First-principles data

Task: estimate the PET-OMat-S (machine-learned potential) result for Na2O (Fm-3m).
Answer: average κL at room temperature 6.787 W/m·K and direction-averaged lattice contribution to the thermal conductivity at room temperature with every element isotopically pure 6.788 W/m·K

Task: estimate the PET-OMat-S (machine-learned potential) result for YBi2O4Cl (P4/mmm).
Answer: average κL at room temperature 5.223 W/m·K, κph(300 K) perpendicular to the c axis 7.470 W/m·K, c-axis lattice thermal conductivity at room temperature 0.731 W/m·K and direction-averaged lattice contribution to the thermal conductivity at room temperature with every element isotopically pure 5.240 W/m·K

Q: What does PET-OMAD-S (machine-learned potential) give for cubic BaF2 (Fm-3m) (+3% uniaxial strain along [110])?
A: The average κL at room temperature is 4.285 W/m·K and the direction-averaged lattice contribution to the thermal conductivity at room temperature with every element isotopically pure is 4.292 W/m·K.
Experiment gives unstrained BaF2 (Fm-3m) a thermal conductivity of 11.3 W/(m K) (single crystal, 303 K).

Q: What does PET-OMat-S (machine-learned potential) give for NaMgAs (P4/nmm) (-1% biaxial strain in the (001) plane)?
A: The average κL at room temperature is 2.311 W/m·K, the κph(300 K) perpendicular to the c axis is 2.748 W/m·K, the c-axis lattice thermal conductivity at room temperature is 1.437 W/m·K and the direction-averaged lattice contribution to the thermal conductivity at room temperature with every element isotopically pure is 2.353 W/m·K.

Task: estimate the PET-OMAD-S (machine-learned potential) result for MgZnO2 (P3m1) (+1.5% uniaxial strain along [0001]).
Answer: average κL at room temperature 40.47 W/m·K, κph(300 K) perpendicular to the c axis 43.79 W/m·K, c-axis lattice thermal conductivity at room temperature 33.83 W/m·K and direction-averaged lattice contribution to the thermal conductivity at room temperature with every element isotopically pure 43.88 W/m·K

Q: What does DFT-PBEsol give for rhombohedral BaTiO3 (R3m) (remark: doubtful)?
A: The average κL at room temperature is 5.535 W/m·K, the c-axis lattice thermal conductivity at room temperature is 5.227 W/m·K and the direction-averaged lattice contribution to the thermal conductivity at room temperature with every element isotopically pure is 5.555 W/m·K.
Measurements on BaTiO3 (P4mm) find a thermal conductivity of 6.2 W/(m K) (300 K) and a thermal conductivity of 2.6 W/(m K) (single crystal, along c, 295 K, frequency-domain thermoreflectance).

Task: estimate the PET-OMAD-S+D3(BJ) (machine-learned potential) result for orthorhombic FeS2 (+3% uniaxial strain along [001]).
Answer: average κL at room temperature 63.66 W/m·K and direction-averaged lattice contribution to the thermal conductivity at room temperature with every element isotopically pure 67.87 W/m·K
As measured, unstrained FeS2 (pyrite, Pa-3) has a thermal conductivity of 38.9 W/(m K) (single crystal, 295 K).

Task: estimate the PET-OMat-S+D3(BJ) (machine-learned potential) result for InP (+0.75% biaxial strain in the (001) plane).
Answer: average κL at room temperature 67.28 W/m·K, κph(300 K) perpendicular to the c axis 66.91 W/m·K, c-axis lattice thermal conductivity at room temperature 68.01 W/m·K and direction-averaged lattice contribution to the thermal conductivity at room temperature with every element isotopically pure 67.97 W/m·K
Experiment gives unstrained InP (cubic, F-43m) a thermal conductivity of 68 W/(m K) (300 K). Experiment gives unstrained InP (zincblende, F-43m) a thermal conductivity of 0.7 W/(cm K) (300 K) and a thermal conductivity of 70 W/(m K) (298 K).

Q: What does PET-OMat-S (machine-learned potential) give for GaAl2P3 (I-4m2) (-0.8% uniaxial strain along [001])?
A: The average κL at room temperature is 40.99 W/m·K, the κph(300 K) perpendicular to the c axis is 46.49 W/m·K and the direction-averaged lattice contribution to the thermal conductivity at room temperature with every element isotopically pure is 41.87 W/m·K.

Task: estimate the PET-MAD-S 1.6 (machine-learned potential) result for CaF2 (Fm-3m) (+1% uniaxial strain along [001]).
Answer: average κL at room temperature 8.356 W/m·K, κph(300 K) perpendicular to the c axis 8.137 W/m·K, c-axis lattice thermal conductivity at room temperature 8.794 W/m·K and direction-averaged lattice contribution to the thermal conductivity at room temperature with every element isotopically pure 8.392 W/m·K
In experiments on unstrained CaF2 (Fm-3m), the thermal conductivity is 9.7 W/(m K) (295 K, two-strip method) and the thermal conductivity is 10 W/(m K) (300 K). In experiments on unstrained CaF2 (fluorite, Fm-3m), the thermal conductivity is 9.7 W/(m K) (300 K).

Task: estimate the DFT-PBEsol result for α-quartz SiO2 (remark: doubtful).
Answer: average κL at room temperature 5.047 W/m·K, κph(300 K) perpendicular to the c axis 4.014 W/m·K, c-axis lattice thermal conductivity at room temperature 7.113 W/m·K and direction-averaged lattice contribution to the thermal conductivity at room temperature with every element isotopically pure 5.057 W/m·K
As measured, SiO2 (P3121) has a thermal conductivity of 7.6 W/(m K) (quartz, 293 K), a thermal conductivity of 6.7 W/(m K) (quartz, single crystal, in the basal plane, 298 K) and a thermal conductivity of 10.4 W/(m K) (single crystal, along c, 300 K, TPRC recommended value from compiled measurements).

Q: What does PET-MAD-S 1.6 (machine-learned potential) give for ZnO (-0.8% biaxial strain in the (0001) plane)?
A: The average κL at room temperature is 55.88 W/m·K, the κph(300 K) perpendicular to the c axis is 50.74 W/m·K, the c-axis lattice thermal conductivity at room temperature is 66.15 W/m·K and the direction-averaged lattice contribution to the thermal conductivity at room temperature with every element isotopically pure is 63.05 W/m·K.
Measurements on unstrained ZnO (P63mc) find a thermal conductivity of 60 W/(m K) (300 K) and a thermal conductivity of 54 W/(m K) (single crystal, along c, 300 K). Measurements on unstrained ZnO (wurtzite, P63mc) find a thermal conductivity of 60 W/(m K) (in the basal plane).